Simulation summary

MnO (R-3m, rhombohedral), -1% biaxial strain in the (0001) plane; r2SCAN; hole effective mass (harmonic mean over directions) 0.831 m_0; largest local spin magnetic moment μ_spin 4.421 μB [observed: unstrained MnO (NaCl type, rhombohedrally distorted, R-3m): ordered moment 4.7 μB (for Mn)]
Ba2ZrPbO6 (P4/mmm, tetragonal), -3% biaxial strain in the (001) plane; PBE; unit-cell parameter a 4.165 Å; cell parameter along the c axis 8.713 Å; volumetric mass density 7.349 g/cm3; mean distance to the closest neighbouring atom 2.262 Å; minimum first-shell distance around Zr 2.083 Å; maximum first-shell bond length around zirconium 2.118 Å
SrSc2ZrO6 (R32); PBE; V/N 13.0 Å³ per atom
NiAgIr2 (P4mm); SevenNet-0 (machine-learned potential) (remark: without LO-TO splitting); highest phonon wavenumber at q = 0 (without LO–TO splitting) 262 cm^-1
Co3Pd2Si10 (C2/m), on the lattice of Co3Ni2Si10; r2SCAN; calculated band gap 0.00 eV
L10 FePt (P4/mmm, tetragonal); MACE-MPA-0 (machine-learned potential); lowest zone-center optical phonon frequency (negative if imaginary) 146.1 cm^-1
face-centered cubic Pt; PET-MAD-S 1.6 (machine-learned potential); Hill-averaged shear modulus G_H 29.00 GPa; Hill-averaged Young's modulus 83.25 GPa; single-crystal elastic constant C11 242.2 GPa; single-crystal elastic constant C12 201.1 GPa; single-crystal elastic constant C44 36.50 GPa [observed: shear modulus 60.8 GPa (293 K), Young's modulus 168 GPa (293 K), C11 346.7 GPa (cubic, single crystal), C12 250.7 GPa (fcc, 298 K), C44 73.4 GPa (single crystal, 300 K, inelastic X-ray scattering)]
WTe2, two-dimensional structure, +0.8% biaxial strain in its plane; PBE0@PBE; electron affinity χ 2.94 eV